Computed values

A (1 1 0) slab of monoclinic vanadium niobium oxide VNbO<sub>4</sub> (space group #12) (film 7.3 angstroms in thickness) was studied in N12, where its largest single-site spin moment (m<sub>max</sub>) equals 1.762 μ_B.
Within DFT (PBEsol), Fe2Co3Ge (space group P-3m1) is found to have a largest single-site spin moment (m<sub>max</sub>) of 2.780 μ_B.
An atomically thin sheet of CrPS<sub>3</sub>Te was studied in DFT (r2SCAN), where its largest single-site spin moment (m<sub>max</sub>) equals 2.985 μ_B.
Within HISS, a (1 0 0) slab of tetragonal PuOCl (space group #129) (film 7.9 angstroms in thickness) is found to have a largest single-site spin moment (m<sub>max</sub>) of 4.363 μ_B.
W-site Ir (Ir<sub>W</sub>) in monoclinic WMgO<sub>4</sub> (substitution level 1/8) was studied in r2SCAN+D3(BJ)-ATM (remark: doubtful: differences from other cells or methods may come from unequal k-meshes, smearings or other settings), where its largest single-site spin moment (m<sub>max</sub>) equals 1.184 μ_B.
galaxite (Al<sub>2</sub>MnO<sub>4</sub>) was studied in SCAN (remark: not the ground state), where its largest single-site spin moment (m<sub>max</sub>) equals 4.461 μ_B. Experimentally, it has an ordered moment of 3.58 μB (spinel, for Mn, 4.2 K, tetrahedral site, inversion 0.042, not corrected for inversion, neutron diffraction).
Within SOGGA, the (010) surface of MnZnF4 (space group P21/c) (7.2 Å film) (remark: not the ground state) is found to have a largest single-site spin moment (m<sub>max</sub>) of 4.567 μ_B.
Within DFT (r2SCAN), SnBi11Se9O12 (space group Amm2) (remark: doubtful) is found to have a largest single-site spin moment (m<sub>max</sub>) of 0.000 μ_B.
cubic rubidium chromium hydride Rb<sub>3</sub>CrH<sub>6</sub> (space group #225) was studied in r2SCAN+rVV10, where its largest single-site spin moment (m<sub>max</sub>) equals 2.348 μ_B.
Neutral S on the Mo site (S<sub>Mo</sub>) (site 2 of 3) in hexagonal ordered MoS<sub>0.5</sub>Te<sub>1.5</sub> (space group #187) (periodic cell with 36 atoms) was studied in vdW-DF2, where its largest single-site spin moment (m<sub>max</sub>) equals 0.003 μ_B.
Within hybrid DFT (HSE06), orthorhombic calcium magnesium nickel oxide Ca<sub>3</sub>Mg<sub>3</sub>Ni<sub>4</sub>O<sub>12</sub> (space group #65) is found to have a largest single-site spin moment (m<sub>max</sub>) of 0.845 μ_B.
The (001) surface of CuZn2P2O8 (space group P-1) (18.4 Å film) was studied in DFT (PBEsol), where its largest single-site spin moment (m<sub>max</sub>) equals 0.624 μ_B.
Within DFT (r2SCAN), Cu-site Rh (Rh<sub>Cu</sub>) in delafossite CuYO<sub>2</sub> (space group #166) (doped with 14.3% rhodium) (remark: doubtful: differences from other cells or methods may come from unequal k-meshes, smearings or other settings) is found to have a largest single-site spin moment (m<sub>max</sub>) of 1.381 μ_B.
strontium hexaferrite (Fe<sub>12</sub>SrO<sub>19</sub>) was studied in DFT (r2SCAN), where its largest single-site spin moment (m<sub>max</sub>) equals 4.092 μ_B.
Pr2O2S (space group P-3m1) was studied in HISS, where its largest single-site spin moment (m<sub>max</sub>) equals 1.894 μ_B.
Within DFT (r2SCAN), monoclinic lithium lanthanum ruthenium oxide LiLa<sub>2</sub>RuO<sub>6</sub> (space group #14) (remark: not the ground state) is found to have a largest single-site spin moment (m<sub>max</sub>) of 1.744 μ_B. In the lab, LiLa2RuO6 (P21/c) shows an ordered moment of 2.2 μB (powder, for Ru, neutron diffraction).
trigonal strontium iron oxide SrFe<sub>2</sub>O<sub>6</sub> (space group #162) was studied in TASK (remark: not the ground state), where its largest single-site spin moment (m<sub>max</sub>) equals 2.835 μ_B.
monoclinic calcium copper platinum oxide Ca<sub>7</sub>CuPt<sub>2</sub>O<sub>12</sub> (space group #5) was studied in DFT (PBEsol), where its largest single-site spin moment (m<sub>max</sub>) equals 0.545 μ_B.
An isolated sheet of UNa₂I₆ (space group R-3) (1 ML) was studied in HSEsol, where its largest single-site spin moment (m<sub>max</sub>) equals 2.052 μ_B.
tetragonal MnCu<sub>2</sub>SiSe<sub>4</sub> (space group #121) was studied in DFT (r2SCAN), where its largest single-site spin moment (m<sub>max</sub>) equals 4.423 μ_B.
Within hybrid DFT (HSE06), a (0 1 0) slab of monoclinic niobium chromium telluride NbCrTe<sub>5</sub> (space group #11) (film 9.3 angstroms in thickness) is found to have a largest single-site spin moment (m<sub>max</sub>) of 3.537 μ_B.
Au-site Pd (Pd<sub>Au</sub>) (site 3 of 3) in tetragonal Ni-Au compound NiAu<sub>3</sub> (space group #139) (doped with 8.33% palladium) was studied in DFT-LDA, where its largest single-site spin moment (m<sub>max</sub>) equals 0.032 μ_B.
Within hybrid DFT (HSE06), a slab model of the (110) surface of Rh-Ni-Cu-Ga compound RhNiCuGa (~8 Å thick, outermost Cu replaced by Mn) is found to have a largest single-site spin moment (m<sub>max</sub>) of 4.291 μ_B.
Within DFT (PBEsol), a (1 1 0) slab of cubic cesium indium chromium iodide Cs<sub>2</sub>InCrI<sub>6</sub> (space group #225) (film 8.3 angstroms in thickness) (remark: not the ground state) is found to have a largest single-site spin moment (m<sub>max</sub>) of 3.027 μ_B.
Co-site Ru (Ru<sub>Co</sub>) (site 2 of 3) in tetragonal Mn-Co-Pt compound Mn<sub>3</sub>Co<sub>4</sub>Pt (space group #115) (substitution level 1/16) was studied in DFT (r2SCAN) (remark: doubtful), where its largest single-site spin moment (m<sub>max</sub>) equals 3.937 μ_B.
tetragonal cesium chromium mercury bromide Cs<sub>2</sub>CrHg<sub>2</sub>Br<sub>4</sub> (space group #139) was studied in DFT (r2SCAN), where its largest single-site spin moment (m<sub>max</sub>) equals 3.622 μ_B.
A (1 0 0) slab of K2NiF4-type VSr<sub>2</sub>O<sub>4</sub> (film 7.6 angstroms in thickness) was studied in HSE12s, where its largest single-site spin moment (m<sub>max</sub>) equals 0.883 μ_B.
Within PBEsol+U, CmCl3 (space group P63/m) is found to have a largest single-site spin moment (m<sub>max</sub>) of 6.762 μ_B.
cubic cesium cadmium nickel fluoride Cs<sub>2</sub>CdNiF<sub>6</sub> (space group #225) was studied in DFT (r2SCAN) (remark: not the ground state), where its largest single-site spin moment (m<sub>max</sub>) equals 1.775 μ_B.
tetragonal rubidium magnesium manganese fluoride Rb<sub>2</sub>MgMnF<sub>6</sub> (space group #123) was studied in optB86b-vdW+U (remark: not the ground state), where its largest single-site spin moment (m<sub>max</sub>) equals 4.713 μ_B.
kutnohorite MnCaC<sub>2</sub>O<sub>6</sub> was studied in BEEF-vdW, where its largest single-site spin moment (m<sub>max</sub>) equals 4.540 μ_B.
Ti-site Ir (Ir<sub>Ti</sub>) in LiNbO3-type TiZnO<sub>3</sub> (space group #161) (substitution level 1/8) was studied in DFT (r2SCAN) (remark: doubtful: differences from other cells or methods may come from unequal k-meshes, smearings or other settings), where its largest single-site spin moment (m<sub>max</sub>) equals 0.542 μ_B.